formula, symmetry, system, theory, remark, result, measured
Ni3Al4(001), "C2/m, no. 12", 9.1 Å thick, PBE, -, work function φ 4.44 eV, -
RhAl3, P4/mmm, "(110) surface, 8.1 Å film", r2SCAN, -, N(E) within ~0.2 eV of EF 0.518 states/eV per atom, -
marcasite-type FeSe2, Pnnm, -, r2SCAN, doubtful, mean atomic volume 16.4 Å³ per atom, "volume = 16.51 Å³/atom (148 K, diffraction)"
zinc-blende cadmium(II) selenide, -, -, r2SCAN, -, mean atomic volume 29.0 Å³ per atom, CdSe (P63mc): volume = 28.05 Å³/atom (diffraction)
Cu2CdTiS4, "I-42m, no. 121", -, PET-OMat-S (machine-learned potential), -, mean atomic volume 20.5 Å³ per atom, -
Mo8S4AsTe11, "P3m1, no. 156", -, r2SCAN+rVV10, -, lattice parameter a 6.874 Å; length of lattice vector c 13.57 Å, -
orthorhombic chromium monoboride(001), -, 4.3 Å thick, PBEsol, -, computed energy gap 0.00 eV, "bulk CrB (orthorhombic, Bf type, Cmcm): band gap = 0 eV (metallic, no gap)"
Mg5ZnO6(100), "C2/m, no. 12", 6.3 Å thick, PBEsol, -, ionisation energy 5.07 eV, -
CaCu5, P6/mmm, -, r2SCAN, -, N(E) within ~0.4 eV of EF 0.381 states/eV per atom, -
SeS, P4/mmm, -, rev-vdW-DF2, -, mean atomic volume 20.2 Å³ per atom, -
ScAl, "R-3m, no. 166", "H_i×, Sc-rich chemical potentials, 32 atoms per supercell, biaxial ε∥ = +4.5% in (111)", MACE-MPA-0 (machine-learned potential), -, E_form 0.06 eV, -
LaNiAlSb, "Pmn21, no. 31", -, SevenNet-l3i5 (machine-learned potential), -, bulk elastic modulus 65 GPa, -